{"formula": "Cs2PdHgI3Cl3", "sg": "Fmm2", "xc": "PBE", "mean distance from I to its nearest neighbour [Å]": 2.658}
{"formula": "ScSbSe2Te", "sg": "R3m", "xc": "PET-OMAD-S+D3(BJ) (machine-learned potential)", "lowest optical phonon at the zone centre (negative if imaginary) [cm⁻¹]": 50.44}
{"formula": "ScGe2SbTe5", "sg": "P3m1, #156", "case": "Mg_Sc, 1-in-4 replacement", "xc": "PBE", "remark": "doubtful: it includes the strain energy of another functional's geometry", "substitution energy [eV]": 1.8}
{"formula": "niobium disulfide", "sg": "R-3m, #166", "case": "two-dimensional crystal, layer count 4", "xc": "r2SCAN+rVV10", "work function [eV]": 5.5}
{"formula": "LiAg", "case": "thin film exposing the (110) face, ~11 Å thick, outermost Li replaced by Zn", "xc": "PBEsol", "mean distance to the nearest neighbour [Å]": 2.669, "height between the outermost atoms [Å]": 8.742, "distance from a replaced site to the nearest atom of the rest of the film [Å]": 2.677}
{"formula": "A15 Nb3In", "xc": "WC", "density of states within about 0.4 eV of the Fermi level [states/eV per atom]": 1.352}
{"formula": "MoRu", "sg": "Pm-3m", "case": "(110) surface, 13.2 Å film", "xc": "PBEsol", "remark": "doubtful: it includes the strain energy of another functional's geometry", "surface energy [J/m2]": 1.7}
{"formula": "PdPTe", "sg": "Cm", "xc": "LDA", "lattice constant a [Å]": 6.905, "lattice constant b [Å]": 3.630, "lattice constant c [Å]": 4.604}
{"formula": "MgMo4Al", "sg": "C2/m, #12", "case": "Mo_Mg[0], 36 atoms per supercell, pure elements as reference", "xc": "PET-OMat-S (machine-learned potential)", "formation energy [eV]": -0.6}
{"formula": "AuSn", "sg": "Cmcm, #63", "case": "Al_Sn, -1.5% biaxial strain in the (11-20) plane, 1/16 doping", "xc": "PBEsol", "lattice constant a [Å]": 4.396, "lattice constant b [Å]": 7.397, "lattice constant c [Å]": 5.451, "mean distance from the doped site to its 6 nearest neighbours [Å]": 2.682, "change in volume per atom [%]": -1.052}
{"formula": "zinc-blende Sn0.5Ge0.5(110)", "case": "H-passivated thin film, t = 11.0 Å", "xc": "PBEsol", "remark": "doubtful: it includes the strain energy of another functional's geometry", "surface energy relative to the bulk and H2 molecules [J/m²]": 0.425}
{"formula": "ordered SrZr0.5Ti0.5O3", "sg": "Fm-3m, #225", "xc": "PBE+U", "computed band gap [eV]": 2.6}
{"formula": "MgPb3O4", "sg": "P4mm, #99", "case": "Tl_Pb (site 3 of 3), 1-in-12 replacement", "xc": "rev-vdW-DF2", "lattice constant a [Å]": 4.020, "lattice constant c [Å]": 9.128, "mean distance from the doped site to its 4 nearest neighbours [Å]": 2.442, "change in volume per atom [%]": -1.506}
{"formula": "In2SbBi", "sg": "P4mm", "case": "Sn substituting for Sb, 25% Sn", "xc": "LAK", "density of states within about 0.4 eV of the Fermi level [states/eV per atom]": 0.368}
{"formula": "TiSn2Se6", "sg": "P-3m1, #164", "case": "In_Sn, 12.5% In-doped", "xc": "r2SCAN+D3(BJ)", "lattice constant a [Å]": 3.737, "lattice constant c [Å]": 18.57, "mean distance from the doped site to its 6 nearest neighbours [Å]": 2.721, "change in volume per atom [%]": 0.120}
{"formula": "Hf2SnSO5", "case": "two-dimensional crystal", "xc": "RPBE", "remark": "doubtful", "ionization potential [eV]": 5.6}
{"formula": "TiSiC2", "sg": "P3m1", "case": "(11-20) surface, 4.9 Å film", "xc": "PBEsol", "electron affinity [eV]": 3.9}
{"formula": "spinel zinc orthostannate", "sg": "Fd-3m, #227", "case": "V_O[0], 28-atom host supercell", "xc": "r2SCAN", "mean outward shift of the defect site's first shell of neighbours [Å]": 0.045, "largest shift of a host atom [Å]": 0.219}
{"formula": "W4Cr", "sg": "R-3m", "case": "(0001) surface, 4.5 Å film", "xc": "PBE", "density of states within about 0.2 eV of the Fermi level [states/eV per atom]": 1.308}
{"formula": "niobium", "case": "N_i[0], 32-atom host supercell", "xc": "PBE", "density of states within about 0.4 eV of the Fermi level [states/eV per atom]": 1.176}
{"formula": "ZrSc2Ru3P3", "sg": "Amm2, #38", "xc": "WC", "density of states within about 0.4 eV of the Fermi level [states/eV per atom]": 0.471}
{"formula": "zinc-blende AlP", "sg": "F-43m", "expt.": "band gap 2.5 eV (sphalerite, 298 K)", "xc": "PW91", "computed widest gap near the Fermi level [eV]": 1.569, "computed gap between filled and empty levels [eV]": 1.569}
{"formula": "CrO3", "sg": "Ama2", "case": "N substituting for O (site 3 of 3), 1 in 24", "expt.": "undoped CrO3 (Ama2): optical gap 2.0 eV (crystalline)", "xc": "LDA+U", "remark": "doubtful", "computed widest gap near the Fermi level [eV]": 1.416}
{"formula": "L12 Fe3Pt", "expt.": "volume 12.97 Å³/atom (diffraction)", "xc": "PBEsol", "volume [Å³/atom]": 12}